DFT results

We ran SevenNet-0 (machine-learned potential) on AuNiTi2 [No. 99] and found that its average volume per atom is 15.3 Å3/atom.
When AsBrCd2 [No. 122] is calculated with PBEsol, the average volume per atom is 30.4 Å3/atom.
When GaIn3SSe3 [No. 160] is calculated with HSE06+D3(BJ), the average volume per atom is 26.3 Å3/atom.
In the lab, AgInSe2 (I-42d) shows a volume of 27.27 Å³/atom (diffraction). We ran r2SCAN on chalcopyrite AgInSe2 [I-42d] and found that its average volume per atom is 28.1 Å3/atom.